Within HSE06, Cd$_2$Zn$_2$Se$_3$Te (#160) is found to have a theoretical largest gap near E$_F$ of 1.361 eV and a theoretical energy gap between occupied and unoccupied states of 1.361 eV.

The (100) surface of SrMg2Ag4 (I4/mmm) (7.2 Å film) was studied in HISS (remark: doubtful), where its near-Fermi-level density of states (DOS, window half-width ≈ 0.2 eV) equals 0.406 states/eV per atom.

PdFeOTe (#129) was studied in HISS, where its highest spin moment of any atom equals 3.657 Bohr magnetons.

Within r2SCAN, Mg2WPd9 (P4/mmm) is found to have a near-Fermi-level density of states (DOS, window half-width ≈ 0.4 eV) of 0.618 states/eV per atom.

Within GAM, a 2D slab of InSiTe$_3$ (#162) (2 layers) is found to have an effective mass of electrons of 0.31 mₑ.

Within HSE06, Se substituting for O (next to 1 Ti) in Ruddlesden-Popper Sr2TiO4 (I4/mmm) (2.78% Se) is found to have a theoretical largest gap near E$_F$ of 3.021 eV and a theoretical energy gap between occupied and unoccupied states of 3.021 eV. Experimentally, undoped Sr2TiO4 (I4/mmm) has a band gap of 3.25 eV (powder, photoelectrochemical photocurrent spectrum).

Within vdW-DF-cx, the (110) surface of TiPdNiAl (F-43m) (6.4 Å film) (remark: doubtful: it includes the strain energy of another functional's geometry) is found to have a surface formation energy of 2.05 J/m^2.

Within optB88-vdW, Pb$_4$Cd$_2$Se$_5$Te(10$\bar{1}$0) (#164) (11.0 Å film) is found to have a theoretical lowest direct bandgap of 0.833 eV.

A neutral Ga vacancy (4-fold site) in Ba$_2$AuGa$_3$Ge$_4$ (#115) (30-atom cell) was studied in r2SCAN+SOC, where its near-Fermi-level density of states (DOS, window half-width ≈ 0.4 eV) equals 0.321 states/eV per atom.

Within PET-OMat-S (machine-learned potential), a C-for-B substitution in YB$_6$ (#221) (1 in 24) is found to have an energy of substitution of 1.16 eV.

The (100) surface of V2AgO6 (P-1) (13.8 Å film) was studied in r2SCAN, where its highest spin moment of any atom equals 0.460 Bohr magnetons.

Within HISS, the (11-20) surface of Ta2Nb2CN (P3m1) (7.8 Å film) is found to have a theoretical E$_{gap}$ of 0.00 eV.

Pb$_4$CdTe$_3$S$_2$ (#44) was studied in r2SCAN, where its theoretical E$_{gap}$ equals 0.52 eV.

Sc4AlAs3Se3 (Pmm2) was studied in rMS-RPBEl, where its average volume per atom equals 30.0 Å³ per atom.

Within HSE06, a neutral Se vacancy (4-fold site) in CsCu$_4$Se$_3$ (#123) (32-atom cell) is found to have a near-Fermi-level density of states (DOS, window half-width ≈ 0.4 eV) of 0.238 states/eV per atom.

Within HSEsol, a Ti-for-Sc substitution (site 2 of 2) in Sc$_6$AsS$_5$ (#12) (4.17% Ti) is found to have a near-Fermi-level density of states (DOS, window half-width ≈ 0.4 eV) of 0.399 states/eV per atom.